{"formula": "cesium potassium tantalum selenide (CsK2TaSe4)", "sg": "Ama2, orthorhombic", "xc": "HSE06", "calculated energy band gap [eV]": 3.04}
{"formula": "lithium sulphate", "sg": "Fd-3m, cubic", "xc": "r2SCAN", "heat of formation [eV per atom]": -1.95, "experiment": "Li2SO4 (β, P21/c): formation enthalpy = -343.33 kcal/mol"}
{"formula": "gallium titanium vanadium oxide (GaTi2VO8)", "sg": "Pmma, orthorhombic", "case": "(001)-oriented surface", "xc": "HSE06, as a correction to r2SCAN+rVV10", "HSE06-calculated ionization energy (IE) [eV]": 8.21, "HSE06 electron affinity of the most stable surface [eV]": 5.35}
{"formula": "Ni2Zn2Ge", "sg": "P-3m1", "xc": "r2SCAN", "net magnetization [Bohr magnetons per atom]": 0.00}
{"formula": "Cu4CdZnGe2O8", "sg": "P2/c, monoclinic", "xc": "HSEsol", "volume per atom [Å³/atom]": 11.4}
{"formula": "rubidium protactinium tantalum oxide (Rb2PaTaO6)", "sg": "Fm-3m, cubic", "xc": "r2SCAN", "self-trapping energy EST for electrons [eV]": 0.96, "separation between the self-trapped electron level and the bottom of the conduction band [eV]": 1.81, "small electron polaron binding energy on a metal or metalloid site [eV]": 0.96}
{"formula": "hexagonal Mn5Ge3", "xc": "revTPSS", "net magnetization [Bohr magnetons per atom]": 1.68, "experiment": "net moment = 1.62 μB/atom (on a bulk sample)"}
{"formula": "dysprosium protactinium oxide (DyPaO4)", "sg": "I41/a, tetragonal", "xc": "r2SCAN", "B0 [GPa]": 208}
{"formula": "Nb7Co6Pt2Au4Hg2Sn7", "sg": "Amm2, orthorhombic", "xc": "r2SCAN", "volume per atom [Å³/atom]": 17.8}
{"formula": "strontium tin nitride (SrSn2N2)", "sg": "R-3m, rhombohedral", "xc": "HSE06", "calculated min. direct gap [eV]": 1.73, "calculated SOC-corrected band gap [eV]": 1.65}
{"formula": "lanthanum ruthenium osmium silicide (LaRuOsSi2)", "sg": "I-4m2, tetragonal", "case": "(001)-oriented surface", "xc": "PBEsol", "γ_surf [J m-2]": 1.50}
{"formula": "Fe5Al3B2", "sg": "P4/mbm", "xc": "r2SCAN", "heat of formation [eV per atom]": -0.16}
{"formula": "NaLi2Tl3Cu2In2S10", "sg": "C2, monoclinic", "xc": "r2SCAN", "volume per atom [Å³/atom]": 23.4}
{"formula": "beryllium thorium nitride (Be4ThN4)", "sg": "P42/mmc, tetragonal", "xc": "r2SCAN", "heat of formation [eV per atom]": -1.32}
{"formula": "yttrium iridium germanide (Y3IrGe2)", "sg": "Pnma, orthorhombic", "xc": "r2SCAN", "net magnetization [Bohr magnetons per atom]": 0.06}
{"formula": "Zn3Te2Se", "sg": "Cc, monoclinic", "xc": "HSE06", "calculated energy band gap [eV]": 2.23}
{"formula": "zinc nickel indium telluride (Zn21NiIn2Te24)", "sg": "Pm, monoclinic", "xc": "r2SCAN", "shear modulus G [GPa]": 24, "elastic modulus [GPa]": 62}
{"formula": "ScO(IO3)", "sg": "Pnma, orthorhombic", "xc": "HSE06", "calculated energy band gap [eV]": 3.33}
{"formula": "BaGdB4C4", "sg": "P4/mbm, tetragonal", "xc": "r2SCAN", "net magnetization [Bohr magnetons per atom]": 0.00}
{"formula": "K2BaOTe", "sg": "Imma, orthorhombic", "xc": "HSE06+D3", "volume per atom [Å³/atom]": 28.4}
{"formula": "Ge7Nb3N12", "sg": "P63/mcm, hexagonal", "xc": "r2SCAN", "shear modulus G [GPa]": 68, "elastic modulus [GPa]": 174}
{"formula": "Pb3HfO8", "sg": "P2", "xc": "r2SCAN", "net magnetization [Bohr magnetons per atom]": 0.00}
{"formula": "Sc-Pd-Al compound Sc6Pd7Al16", "sg": "Fm-3m, cubic", "xc": "r2SCAN", "volume per atom [Å³/atom]": 16.5}
{"formula": "strontium zirconium aluminum carbide (SrZr4Al2C3)", "sg": "P-3m1, trigonal", "xc": "r2SCAN", "volume per atom [Å³/atom]": 17.8}
{"formula": "ZnHfSiO4F2", "sg": "Pna21, orthorhombic", "xc": "r2SCAN", "shear modulus G [GPa]": 57, "elastic modulus [GPa]": 144}
{"formula": "Zn2Fe3(SeO4)6", "sg": "P-1, triclinic", "xc": "r2SCAN+U", "remark": "the magnetic order is undecided", "maximum local moment m_max [μB]": 4.03, "μ0M [T]": 0.29, "FM stabilisation energy against the most favourable competing order [meV per magnetic atom]": 0.0}
{"formula": "delafossite SmCuO2", "xc": "r2SCAN", "volume per atom [Å³/atom]": 16.5, "experiment": "volume = 16.51 Å³/atom (diffraction)"}
{"formula": "AgAsSe", "sg": "Pnma, orthorhombic", "xc": "r2SCAN+rVV10", "volume per atom [Å³/atom]": 25.1}
{"formula": "Ag6Si2O7", "sg": "C2/m", "xc": "r2SCAN", "net magnetization [Bohr magnetons per atom]": 0.00}
{"formula": "Ba6SrCuSn8O24", "sg": "Amm2, orthorhombic", "case": "element: Cu", "xc": "harmonic phonons (r2SCAN, with PBEsol+U's Born charges)", "r2SCAN-calculated lowest optical vibrational frequency at Γ (minus sign for imaginary modes) [cm^-1]": 77, "highest Γ-point phonon frequency without LO-TO splitting (r2SCAN) [cm^-1]": 754, "lowest phonon frequency at cell-doubling wave vectors from r2SCAN (negative values denote imaginary modes) [cm^-1]": 45, "most negative vibrational frequency with the r2SCAN meta-GGA (0 if all frequencies are real) [cm^-1]": 0, "ω_max (r2SCAN) [cm^-1]": 760, "average phonon frequency (r2SCAN) [cm^-1]": 301}
{"formula": "La-Zr-Ru-Sn compound LaZr4Ru3Sn", "sg": "P4/nmm, tetragonal", "xc": "r2SCAN", "B0 [GPa]": 112}
{"formula": "Zr2As", "sg": "I4/mmm", "xc": "r2SCAN+rVV10", "volume per atom [Å³/atom]": 19.6}